Calculated properties

crystal, space group, system, method, remark, top optical phonon [cm-1], experimental value
PbSnSe2, R-3m, -, PBEsol, without LO-TO splitting, 142, -
Ni₂Th, Fd3̄m, -, AM05, without LO-TO splitting, 252, -
Ti3Mo4, C2/m, -, PET-OMAD-S (machine-learned potential), without LO-TO splitting, 274, -
AlGaIn₂Se₆, Cm, -, MACE-MPA-0 (machine-learned potential), without LO-TO splitting, 250, -
In₃PdAg₂Au₉, P3m1, -, MACE-MPA-0 (machine-learned potential), without LO-TO splitting, 156, -
rock-salt InN, Fm3̄m, at 12 GPa, SevenNet-0 (machine-learned potential), without LO-TO splitting, 339, "InN (F-43m): highest zone-centre phonon = 457 cm⁻¹ (film, Raman scattering)"
TlGaS2, -, "sheet, +1% biaxial strain in its plane", LDA, without LO-TO splitting, 317, -
LiRu2Tl, I4/mmm, -, SevenNet-l3i5 (machine-learned potential), without LO-TO splitting, 439, -
ordered GeSe₀.₅Te₀.₅, P4/mmm, at 2 GPa, r2SCAN, without LO-TO splitting, 95, -
TlSn₃N, Pm3̄m, -, PET-OMat-S (machine-learned potential), without LO-TO splitting, 64, -
Na3AgO, Pm-3m, -2.4% biaxial strain in the (001) plane, r2SCAN, doubtful: the result may have an error that comes from the set-up or the analysis; without LO-TO splitting, 438, -
γ-MoC, -, shear strain of +1.5% between the [11̄00] and [112̄0] directions, PBE, without LO-TO splitting, 592, -
TiNbCu4Al2, Pmm2, -, PET-OMat-S (machine-learned potential), without LO-TO splitting, 359, -
D019 YAl3, P63/mmc, -, RPBE, without LO-TO splitting, 321, -
α-quartz SiO₂, -, +1% [0001] uniaxial strain, PBEsol, without LO-TO splitting, 1142, "unstrained SiO2 (P3221): highest zone-centre phonon = 1157 cm⁻¹ (1.5 K, infrared reflectivity fit)"
HfSc₂SrO₆, R32, -, MACE-MPA-0 (machine-learned potential), without LO-TO splitting, 711, -